Calculated properties

Q: What does MACE-MPA-0 (machine-learned potential) give for Ti5Ga [Cmmm]?
A: The V/N is 16.7 Å3/atom.

When MnCo2Si (Fm-3m) is measured, the volume is 11.09 Å³/atom (diffraction).
Q: What does LDA give for full-Heusler MnCo2Si?
A: The V/N is 10.4 Å3/atom.

Task: estimate the r2SCAN+SOC result for CaPb3Ge2O8 [C2] (uniaxially strained by +0.5% along [010]).
Answer: V/N 15.3 Å3/atom

Q: What does MACE-MPA-0 (machine-learned potential) give for AuZnAs [P-42m]?
A: The V/N is 20.1 Å3/atom.

Q: What does HSE06 give for PdPt5Ge3 [Amm2]?
A: The V/N is 15.3 Å3/atom.

Task: estimate the r²SCAN result for ordered Sr2Mg0.5Zn0.5Sb2 [Cm] (biaxially strained by -0.75% in the (001) plane).
Answer: V/N 33.2 Å3/atom

Q: What does PET-OMat-S (machine-learned potential) give for HfTiO4 [P-421m] (-0.5% biaxial strain in the (001) plane)?
A: The V/N is 11.6 Å3/atom.

Q: What does GFN1-xTB (tight binding) give for NiTi2S4 [C2/m] (at a pressure of 2 GPa) (remark: doubtful: it relaxed to a cell whose proportions differ from the given one's by over 8%)?
A: The V/N is 16.1 Å3/atom.